Formula & Symmetry & System & experiment & Functional & Remark & Result \\
\hline
Ta9Co2S6 & #189 & ε_biax = +1.5% in the (0001) plane & - & r²SCAN & - & computed VBM–CBM gap 0.00 eV \\
Cd3Zn3S4Se2 & #156 & ε_biax = -2% in the (0001) plane & - & HSE06@PBE & - & computed VBM–CBM gap 1.43 eV \\
Sc2CaSnO6 & #146 & - & - & PBE & - & cell parameter a 5.499 Å; length of lattice vector c 14.68 Å; density 4.466 g/cm^3; average nearest-neighbor distance ⟨dNN⟩ 2.095 Å \\
Cs2K3NaO2Te & #115 & - & - & r²SCAN & - & volume per atom 35.7 Å³ per atom \\
SiC & #156 & uniaxial strain ∥ [0001]: +2% & unstrained SiC (phase not stated): electron mass = 0.6 m_e (mean value) & PBEsol & - & conduction-band effective mass 0.35 mₑ \\
AgCd & #221 & - & volume = 18.46 Å³/atom (diffraction) & PET-OMat-S (machine-learned potential) & - & volume per atom 19.5 Å³ per atom \\
Mg4SnSiO8 & P3m1 & +0.5% uniaxial strain along [0001] & - & LDA & - & conduction-band effective mass 0.42 mₑ \\
MnPd2Ni & #25 & under +3.6% shear between [100] and [010] & - & PBEsol & - & D(E) averaged from about 0.2 eV below to about 0.2 eV above EF 1.183 states/eV per atom; average Fermi velocity 2.268 10⁵ m/s; largest local magnetic moment (spin contribution) 3.498 μ_B; E_strain 5.529 meV/atom; shearing stress 3.718 GPa \\
NbMoSe3Te & #156 & - & - & optB88-vdW & - & D(E) averaged from about 0.2 eV below to about 0.2 eV above EF 0.584 states/eV per atom \\
Pt2Ru2GeSi3 & #6 & ε_biax = +3% in the (001) plane & - & PBE & - & volume per atom 15.3 Å³ per atom \\
NiHgF3 & #221 & - & - & PBE & - & magnetic moment per atom 0.42 μB per atom \\
AgCuAs2S2 & #31 & ε_biax = -2% in the (010) plane & - & PBE+D3(BJ) & - & D(E) averaged from about 0.4 eV below to about 0.4 eV above EF 0.080 states/eV per atom \\
MgCdSn2O6 & R3 & +1% biaxial strain in the (0001) plane & - & PBEsol & - & cell parameter a 5.451 Å; length of lattice vector c 14.30 Å; density 6.364 g/cm^3; average nearest-neighbor distance ⟨dNN⟩ 2.081 Å; minimum distance from Mg to its nearest neighbors 2.094 Å; distance from magnesium to the furthest atom in its first coordination sphere 2.207 Å \\
CuSe & #194 & - & CuSe (hexagonal, P63/mmc): formation enthalpy = -40 kJ/mol & PET-OMAD-S (machine-learned potential) & doubtful: it includes the strain energy of another functional's geometry & formation enthalpy -0.10 eV atom⁻¹ \\
B2AsN & #160 & - & - & rSCAN & - & volume per atom 9.7 Å³ per atom \\
SnSiTe2F2 & #31 & - & - & GLLB-SC & - & conduction-band effective mass 0.45 mₑ \\
β-H2NiO2 & - & - & highest zone-centre phonon = 3634 cm⁻¹ (powder, FTIR spectroscopy) & vdW-DF-C09 & without LO-TO splitting & highest Γ-point phonon frequency 3457 1/cm \\
HfCoNiSi2 & #22 & I-4m2-type ordering & - & PBEsol & - & D(E) averaged from about 0.4 eV below to about 0.4 eV above EF 0.657 states/eV per atom; spin polarisation of the electronic states near the Fermi level 0.30 %; largest local magnetic moment (spin contribution) 0.089 μ_B \\
TiMnO4 & #65 & - & - & PBE & - & volume per atom 10.1 Å³ per atom \\
Ta2NS & #38 & uniaxial strain ∥ [010]: -2.4% & - & PBE & - & D(E) averaged from about 0.4 eV below to about 0.4 eV above EF 0.412 states/eV per atom \\
NaCuLu2O4 & #119 & - & - & MACE-MPA-0 (machine-learned potential) & - & formation enthalpy -2.71 eV atom⁻¹ \\
Hf3Nb2N5 & #166 & uniaxial strain ∥ [1-100]: +0.5% & - & PBEsol & - & D(E) averaged from about 0.2 eV below to about 0.2 eV above EF 0.350 states/eV per atom; E_strain 0.326 meV/atom; uniaxial stress (tension positive) 1.777 GPa \\
rutile GeO2 & #136 & uniaxial strain ∥ [001]: -1.2% & unstrained GeO2 (P42/mnm): volume = 9.22 Å³/atom (diffraction) & PBEsol & - & volume per atom 9.4 Å³ per atom \\
Ba3In2O3Te3 & Imm2 & - & - & PBEsol0 & - & computed lowest direct band-gap energy E_dir 0.790 eV \\